Computed values

[OFR2] BaSrPtGe (space group #160): electronic DOS in a window of about ±0.2 eV centered on the Fermi energy = 0.668 states/eV per atom, average electron speed at the Fermi level = 2.943 10⁵ m/s
[HSE06+D3(BJ)] HfZr2S2Se4 (space group #156), -1.5% biaxial strain parallel to (0001): theoretical band gap = 0.53 eV
[HSE06] Al3NP2 (space group #156), -3% biaxial strain parallel to (0001): volume = 16.0 Å³ per atom
[GFN1-xTB (tight binding)] Ti3C2N (space group P-3m1), +2.4% uniaxial strain along [1-100]: lowest Γ-point phonon frequency excluding acoustic modes (imaginary reported as negative) = 141.1 cm⁻¹
[HSE06] BeZnSeTe (space group #160), [1-100] axis strained uniaxially by +1.5%: theoretical band gap = 2.33 eV
[PET-OMat-S (machine-learned potential)] zincblende zinc sulfide, -0.5% biaxial strain parallel to (111): volume = 20.1 Å³ per atom [expt.: unstrained ZnS (F-43m): volume = 19.78 Å³/atom (diffraction)]
[LDA] AuCu3Zn4 (space group #123): electronic DOS in a window of about ±0.2 eV centered on the Fermi energy = 0.252 states/eV per atom
[rev-vdW-DF2] SiSb2S4 (space group #166): compression modulus = 39 GPa
[PBEsol] Ca3AlO (space group #221): compression modulus = 54 GPa
[TM] RuC2 (space group #71): electronic DOS in a window of about ±0.4 eV centered on the Fermi energy = 0.255 states/eV per atom
[r2SCAN+rVV10] InGeSbSe4 (space group #160), shear strain of +4.5% between the [11-20] and [0001] directions (remark: doubtful: the gap is so narrow that the bands may be crossed or inverted): theoretical band gap = 0.13 eV
[PET-OMat-S (machine-learned potential)] InTa3B8 (space group #191): volume = 10.5 Å³ per atom
[PBEsol] BaSF6 (space group C2): crystal density = 3.651 g cm⁻³, nearest-neighbor distance averaged over all atoms = 1.946 Å, angle β between the conventional lattice vectors a and c = 111.9 degrees
[SOGGA] Ba3CaO4 (space group #65): volume = 18.8 Å³ per atom
[PBEsol] AuLi (space group I41/amd) (remark: without LO-TO splitting): highest phonon wavenumber at q = 0 (without LO–TO splitting) = 371 cm⁻¹
[LDA] K4H2ClBr (space group #10), -1.5% biaxial strain parallel to (001): theoretical band gap = 3.22 eV